Computed values

At the DD-r2SCANH level, AgTbSe2 [P2_12_12_1] (remark: 4f levels left out) shows a DD-r2SCANH minimum direct gap minus fundamental gap of 0.00 eV.
At the linear response in r2SCAN level, PbPt4Sb7 [R3] shows an electron-phonon mass enhancement parameter λ at the r2SCAN level of 0.33.
According to r2SCAN+rVV10, GaCl [Cmcm] has a V/N of 23.6 Å^3/atom.
At the r2SCAN+rVV10 level, Cu3Te2Se [Cmcm] shows a magnetic moment of 0.00 μB/atom.
According to r2SCAN, EuBaSiO4 [Pnma] has a magnetic moment of 1.00 μB/atom.
According to HSE06, ZnPt3Hf3Sb2 [Imm2] has a computed bandgap of 0.97 eV.
According to PBEsol, ordered Rb0.5K0.5Cu2Si [P-6m2] has a line resistivity at 8 nm linewidth and 300 K (square cross-section) of 19.8 uOhm cm.
According to the Bethe-Salpeter equation (on r2SCAN's bands), MgKH3 [Pm-3m] has an Eb^BSE (lowest singlet exciton) of 0.847 eV, a splitting between the lowest singlet and the lowest bright exciton of 0.000 meV, a total oscillator strength f_tot of the first bright exciton of 50.67 per nm³ and an E(S1) − E(T1) of 583.5 meV.
In experiments on VZrP (Pnma), the volume is 15.39 Å³/atom (diffraction). At the r2SCAN level, VZrP [Pnma] shows a V/N of 15.3 Å^3/atom.
According to r2SCAN+rVV10, MgCN2 [R-3m] has a calculated density of 2.48 g/cc, a decomposition energy (negative if stable) of -324 meV per atom and a cohesive energy per atom of 5.57 eV per atom.
According to r2SCAN, Sr3PbS4 [P4/mmm] has a calculated density of 4.54 g/cc, a decomposition energy (negative if stable) of 5 meV per atom and a cohesive energy per atom of 4.52 eV per atom.
At the r2SCAN level, NbTeSe [P3m1] shows a root-mean-square band velocity at EF of 4.43 10⁵ m/s and an average plasma frequency parallel to the layers calculated with r2SCAN of 4.38 eV.
At the r2SCAN+rVV10, averaged at 300 K level, LaPS [P21/m] shows an average hole effective mass of 2.49 mₑ.
According to r2SCAN+rVV10, HfNCl [P4/nmm] has a calculated density of 7.52 g/cc and a cohesive energy per atom of 6.22 eV per atom.
In experiments on PbI2 (P-3m1), the density is 6.2 g/cm³ (300 K). At the vdW-DF3-opt2 level, 6R-PbI2 [R-3m] shows a calculated density of 6.05 g/cc and a decomposition energy (negative if stable) of -623 meV per atom.
At the r2SCAN level, TaTi5GeSb [Pmm2] shows a largest atomic magnetic moment of 0.65 μB, a magnetization of 0.37 T, a magnitude of the spin polarisation of the Fermi-level density of states of 28 % and an energy gain of the FM state over the most stable alternative spin configuration of 10.4 meV per magnetic atom.
According to r2SCAN+rVV10, Ra2LaI2Br5 [P21/m] has a calculated density of 5.69 g/cc, a decomposition energy (negative if stable) of 51 meV per atom and a cohesive energy per atom of 4.06 eV per atom.
According to HSE06, AcF3 [P63/mmc] has a computed bandgap of 9.10 eV.
According to r2SCAN, Zn3Pa [P6_3/mmc] has a ΔHf of -0.06 eV per atom.
According to r2SCAN, NaBa2WO5(OH) [Cm] has a V/N of 13.8 Å^3/atom.
At the r2SCAN level, LaCsO2 [R3m] shows a V/N of 21.3 Å^3/atom.
According to G0W0 from r2SCAN (with r2SCAN's spin-orbit coupling added), Pb2RuH6 [Fm-3m] has a computed spin-orbit-corrected G0W0 minimum direct gap of 2.15 eV and a computed offset of the smallest direct gap above the band gap in G0W0 with SOC of 0.18 eV.
At the r2SCAN+rVV10 level, TlSe3Cl [P2] shows a calculated density of 5.23 g/cc and a cohesive energy per atom of 2.75 eV per atom.
At the r2SCAN+rVV10 level, Sn3K3Sb2As [Cmc2_1] shows a calculated density of 4.27 g/cc, a decomposition energy (negative if stable) of 3 meV per atom and a cohesive energy per atom of 2.88 eV per atom.
At the r2SCAN+rVV10 level, GaCsI4 [I4_1/a] shows a calculated density of 4.19 g/cc, a decomposition energy (negative if stable) of 52 meV per atom and a cohesive energy per atom of 2.60 eV per atom.
According to r2SCAN+D3, IrBaN [P4/mmm] has a magnetic moment of 0.00 μB/atom.
At the r2SCAN, Reuss's bound at 300 K level, ZnAl2S4 [I-42m] shows a Reuss bulk modulus KR at 300 K (r2SCAN) of 51 GPa.
At the PBEsol level, BiTe2 [P-3m1] (wavelength: 250, thickness: 10) shows a minimum plasma energy over polarizations of 7.40 eV, an intermediate-to-maximum principal plasma frequency ratio of 0.86, a reflectivity at 250 nm of 48 %, a localized surface plasmon resonance quality factor −ε1/ε2 at 250 nm of 1.14, a lightness index L* of 94 and an a* of 0.00.
Measurements on SrS (Fm-3m) find a volume of 27.27 Å³/atom (diffraction). According to r2SCAN, rock-salt SrS [Fm-3m] has a V/N of 27.6 Å^3/atom.
At the r2SCAN level, RhCaGe2 [Cmcm] shows a ΔHf of -0.69 eV per atom.
At the r2SCAN+rVV10 level, KH3TeO4 [Pna21] shows a ΔHf of -1.27 eV per atom.
Experiment gives PbTiO3 (macedonite, P4mm) a formation enthalpy of -1198.7 kJ/mol, or -2.4847 eV/atom (298.15 K). According to HSE06, pre-perovskite PbTiO3 [I4/m] has a ΔHf of -2.38 eV per atom.